Computed values

formula; symmetry; observed; theory; result
Cu(BF4)2; C2/m; -; HSE06; largest sphere-integrated Cu moment magnitude 0.84 Bohr magnetons
NaOsO4; I41/a; -; HSE06; largest sphere-integrated Os moment magnitude 0.31 Bohr magnetons
C8H12CuN2O8S2; P21/c; -; HSE06; largest sphere-integrated Cu moment magnitude 0.75 Bohr magnetons
TlAg2MoBr8; P-1; -; HSE06; largest sphere-integrated Mo moment magnitude 2.22 Bohr magnetons
BaIrCl6; C2/c; -; HSE06; largest sphere-integrated Ir moment magnitude 0.56 Bohr magnetons
K2MgZn3F12; R-3m; -; HSE06; "largest sphere-integrated Zn moment magnitude 0.20 Bohr magnetons; largest sphere-integrated F moment magnitude 0.15 Bohr magnetons"
C4H9FeN2O2S; C2/m; -; HSE06; "largest sphere-integrated Fe moment magnitude 2.11 Bohr magnetons; largest sphere-integrated O moment magnitude 0.23 Bohr magnetons; largest sphere-integrated N moment magnitude 0.19 Bohr magnetons"
SrLaCoMnO6; Cm; -; HSE06; "largest sphere-integrated Co moment magnitude 3.01 Bohr magnetons; largest sphere-integrated Mn moment magnitude 2.68 Bohr magnetons; largest sphere-integrated O moment magnitude 0.15 Bohr magnetons"
CrNb3(PO4)6; R3; -; HSE06; largest sphere-integrated Cr moment magnitude 2.45 Bohr magnetons
ZnCoAs2O7; P21/c; -; HSE06; largest sphere-integrated Co moment magnitude 2.58 Bohr magnetons
Tl2Mn3F8; C2/m; -; HSE06; largest sphere-integrated Mn moment magnitude 4.26 Bohr magnetons
C5H12CuN2O4; P-1; -; HSE06; largest sphere-integrated Cu moment magnitude 0.70 Bohr magnetons
MnSnTeO6; P-31c; MnSnTeO6 (chiral trigonal, MnSb2O6 type, P321): ordered moment 5.1 μB (for Mn, 3 K, neutron powder diffraction); HSE06; largest sphere-integrated Mn moment magnitude 4.37 Bohr magnetons
Lu2NiMnO6; P21/c; -; HSE06; "largest sphere-integrated Mn moment magnitude 2.70 Bohr magnetons; largest sphere-integrated Ni moment magnitude 1.68 Bohr magnetons"
K3Ag2PbF9; P-3m1; -; HSE06; largest sphere-integrated Ag moment magnitude 0.22 Bohr magnetons
Cs3MnBr7; P4/mbm; -; HSE06; largest sphere-integrated Mn moment magnitude 3.55 Bohr magnetons